Calculated properties

Q: What does DFT (PBEsol) give for Cu1 Fe1 O3 Pb2 S1 (space group P4/nmm, No. 129)?
A: The N(E) within ~0.4 eV of EF is 0.475 states/eV per atom, the degree of spin polarisation around EF is -54.23 % and the highest spin magnetic moment among all atomic sites is 3.357 μ_B.

When Ga3 Np1 (Pm-3m) is measured, the ordered moment is 1.56 μB (polycrystal, for Np, 237Np Mössbauer hyperfine field).
Task: estimate the BEEF-vdW result for Ga3 Np1 (space group P4/mmm, No. 123) (remark: not the ground state).
Answer: N(E) within ~0.4 eV of EF 1.532 states/eV per atom and highest spin magnetic moment among all atomic sites 3.743 μ_B

Q: What does LAK give for Au2 Cu1 (space group Fmmm, No. 69) (chemically ordered, I4/mmm)?
A: The N(E) within ~0.4 eV of EF is 0.267 states/eV per atom.

Q: What does DFT (LDA) give for Ta3O8 (space group Pmma) (+1.5% uniaxial strain along [010], other dimensions held)?
A: The N(E) within ~0.4 eV of EF is 0.409 states/eV per atom.

Task: estimate the DFT (LDA) result for C4 N5 S3 (space group P-1, No. 2) (under biaxial strain of +2% in the (100) plane, other dimensions fixed).
Answer: N(E) within ~0.4 eV of EF 0.188 states/eV per atom

Task: estimate the DFT (r2SCAN) result for Bi1 F9 Ni2 (space group P321, No. 150) (remark: doubtful).
Answer: N(E) within ~0.4 eV of EF 0.191 states/eV per atom

Q: What does hybrid DFT (HSE06) give for Ga4 Hg1 In1 Se8 (space group P-42m, No. 111) (biaxial ε∥ = +0.5%, (001) plane)?
A: The N(E) within ~0.4 eV of EF is 0.227 states/eV per atom.

Task: estimate the hybrid DFT (HSE06) result for FeCoNi14 (space group Amm2).
Answer: N(E) within ~0.4 eV of EF 0.256 states/eV per atom, degree of spin polarisation around EF -4.16 % and highest spin magnetic moment among all atomic sites 3.340 μ_B

Task: estimate the SCAN result for N4 Nb3 Ta1 (space group C2/m, No. 12).
Answer: N(E) within ~0.4 eV of EF 0.194 states/eV per atom

Q: What does r2SCAN+rVV10 give for 4Hb-TaS2 (space group P63/mmc, No. 194) (biaxial ε∥ = +0.5%, (0001) plane)?
A: The N(E) within ~0.4 eV of EF is 0.512 states/eV per atom.

Task: estimate the DFT (PBEsol) result for C4 Ge2 Pb3 Sn3 (space group Pmm2, No. 25) (-3% uniaxial deformation along [100], cell otherwise fixed).
Answer: N(E) within ~0.4 eV of EF 0.191 states/eV per atom, strain energy 9.131 meV atom⁻¹ and stress along the uniaxial loading direction (positive for tension) -4.425 GPa

In the lab, unstrained URh2Si2 (ThCr2Si2 type, I4/mmm) shows an ordered moment of 1.95 μB (for U).
Q: What does PBEsol+SOC give for URh2Si2 (space group Fmmm) (+2.25% biaxial strain in the (110) plane, other dimensions held)?
A: The N(E) within ~0.4 eV of EF is 1.362 states/eV per atom, the highest spin magnetic moment among all atomic sites is 1.456 μ_B and the maximum on-site orbital magnetic moment (absolute value) is 2.292 μ_B.

Q: What does r2SCAN-L give for Ca2Ru2O7 (space group Fd-3m)?
A: The N(E) within ~0.4 eV of EF is 0.702 states/eV per atom.

Q: What does mBEEF give for Hf1 Se2 Sn1 Te2 (space group P3m1, No. 156) (at 1.5 GPa)?
A: The N(E) within ~0.4 eV of EF is 0.219 states/eV per atom.

Task: estimate the DFT (PBEsol) result for As4 Co4 Y3 (space group Immm, No. 71).
Answer: N(E) within ~0.4 eV of EF 0.722 states/eV per atom

Task: estimate the DFT (r2SCAN) result for Nb1 Ta1 Te8 V1 W1 (space group Cm, No. 8) (biaxial ε∥ = +3%, (100) plane).
Answer: N(E) within ~0.4 eV of EF 0.438 states/eV per atom, degree of spin polarisation around EF -2.18 % and highest spin magnetic moment among all atomic sites 1.802 μ_B

Q: What does BEEF-vdW give for Ag1 Au5 In4 Sb4 (space group P-1, No. 2) (at 6 GPa)?
A: The N(E) within ~0.4 eV of EF is 0.354 states/eV per atom.

Q: What does vdW-DF give for Ir3 O8 Ru1 (space group Immm, No. 71)?
A: The N(E) within ~0.4 eV of EF is 0.515 states/eV per atom.

When Ge1 Mn1 (P213) is measured, the ordered moment is 1.81 μB (for Mn, in a model of a helix of constant moment, at 1.8 K, by neutron diffraction, on a powder).
Q: What does DFT (PBEsol) give for Ge1 Mn1 (space group P6/mmm, No. 191) (collinear AFM, moments changing sign from one (0001) plane to the next)?
A: The N(E) within ~0.4 eV of EF is 0.896 states/eV per atom, the highest spin magnetic moment among all atomic sites is 1.807 μ_B and the E − EFM (FM-initialized reference) is 21.42 meV per Mn atom.

Q: What does DFT (r2SCAN) give for Ca1 Ge1 Pd1 (space group P21/c, No. 14) (at the lattice parameters of CaPdSi)?
A: The N(E) within ~0.4 eV of EF is 0.375 states/eV per atom, the modulus of rigidity (Hill average) is 30.98 GPa, the Hill Young's modulus EH is 82.54 GPa, the Poisson's ratio (Voigt–Reuss–Hill average) is 0.332, the polycrystalline P-wave velocity is 4.462 km/s and the polycrystalline shear wave velocity is 2.237 km/s.

Q: What does r2SCAN+D3(BJ) give for HfZr2TiTe8 (space group P2/m)?
A: The N(E) within ~0.4 eV of EF is 0.325 states/eV per atom, the modulus of rigidity (Hill average) is 21.05 GPa, the Hill Young's modulus EH is 50.53 GPa and the Poisson's ratio (Voigt–Reuss–Hill average) is 0.200.

Q: What does DFT (r2SCAN) give for As1 Ga5 N5 Sb1 (space group P3m1, No. 156)?
A: The N(E) within ~0.4 eV of EF is 0.072 states/eV per atom.

Q: What does PBEsol+SOC give for As1 Co2 Ni9 (space group P4/mmm, No. 123) (biaxial ε∥ = -2.4%, (001) plane)?
A: The N(E) within ~0.4 eV of EF is 1.258 states/eV per atom, the highest spin magnetic moment among all atomic sites is 1.684 μ_B and the maximum on-site orbital magnetic moment (absolute value) is 0.092 μ_B.

Task: estimate the OFR2 result for Ga1 In5 Te8 (space group I-4, No. 82) (at 2 GPa).
Answer: N(E) within ~0.4 eV of EF 0.262 states/eV per atom